Calculated properties

Q: What does DFT (r2SCAN) give for AlB2-type titanium diboride (P6/mmm) ([1-100], [11-20] shear strain component = +2.25%)?
A: The theoretical energy gap is 0.00 eV.
Experiment gives unstrained TiB2 (P6/mmm) a band gap of 0 eV (a metal, no gap).

Q: What does DFT-PBEsol give for chalcopyrite copper indium sulfide (remark: doubtful: the gap is so narrow that the bands may be crossed or inverted)?
A: The theoretical energy gap is 0.02 eV.
In the lab, it shows a band gap of 1.5 eV (chalcopyrite).

Task: estimate the LDA (VWN) result for Au8In (I4/mmm) (-2.25% strain applied along the [110] axis).
Answer: average DOS within approximately ±0.2 eV of the Fermi level 0.325 states/eV per atom

Task: estimate the hybrid DFT (HSE06) result for Mg2Pb2S2TeSe (Pm).
Answer: theoretical Eg (direct) 2.283 eV and median optical transition energy 5.204 eV

Task: estimate the DFT-PBEsol result for Ca6AlSnO2 (Fm-3m).
Answer: volume 21.9 Å³ per atom

Task: estimate the r2SCAN+D3(BJ) result for Hf2NbS5Te (Cm).
Answer: volume 22.7 Å³ per atom

Task: estimate the HSE06+D3 result for POI3 (Pmn21) (+0.5% uniaxial strain along [001]) (remark: doubtful: the cell may not be fully relaxed).
Answer: d_min(I–first shell) 2.412 Å and d_max from I to its first coordination shell 2.911 Å

Q: What does MS-B86bl give for RuCuAl4 (C2/m)?
A: The average DOS within approximately ±0.2 eV of the Fermi level is 0.216 states/eV per atom.

Task: estimate the hybrid DFT (HSE06) result for Ca3Cu2Cd2P4 (P-3m1) (at the lattice parameters of Ca3Cu2Zn2P4).
Answer: theoretical Eg (direct) 1.369 eV

Task: estimate the BEEF-vdW result for Mn2IrCo2PdGa2 (P-4m2).
Answer: average DOS within approximately ±0.2 eV of the Fermi level 0.322 states/eV per atom, DOS spin polarization near EF 66.42 % and largest atomic spin magnetic moment 3.313 μB

Q: What does DFT (LDA) give for Ni2MnGa (I4/mmm)?
A: The volume is 11.2 Å³ per atom.

Q: What does SevenNet-l3i5 (machine-learned potential) give for TiPt2Al4 (R-3m) (+0.75% equibiaxial strain in (11-20))?
A: The energy difference ΔE with respect to the unstrained lattice is 1.024 meV per atom and the direction-averaged in-plane stress σip (positive for tension) is 1.361 GPa.

Q: What does MACE-MPA-0 (machine-learned potential) give for Mn5Pt2PdNi2 (P4/mmm)?
A: The elastic modulus C44 is 108.5 GPa, the ν (Hill average) is 0.359, the polycrystalline P-wave velocity is 4.793 km/s, the vt (polycrystal) is 2.248 km/s and the elastic-constant Debye temperature TD is 311.9 K.

Q: What does DFT (r2SCAN) give for delta-Al3Ni2 (P-3m1)?
A: The average DOS within approximately ±0.2 eV of the Fermi level is 0.237 states/eV per atom.

Task: estimate the DFT (LDA) result for MnRh2Ga4 (P4/mmm) (remark: doubtful: it includes the strain energy of another functional's geometry).
Answer: enthalpy of formation -0.42 eV/atom

Q: What does hybrid DFT (HSE06) give for zinc-blende GaSb (F-43m) (-2.4% biaxial strain in the (001) plane)?
A: The theoretical energy gap is 0.74 eV.
In the lab, unstrained GaSb (zincblende, F-43m) shows a band gap of 0.7 eV (300 K).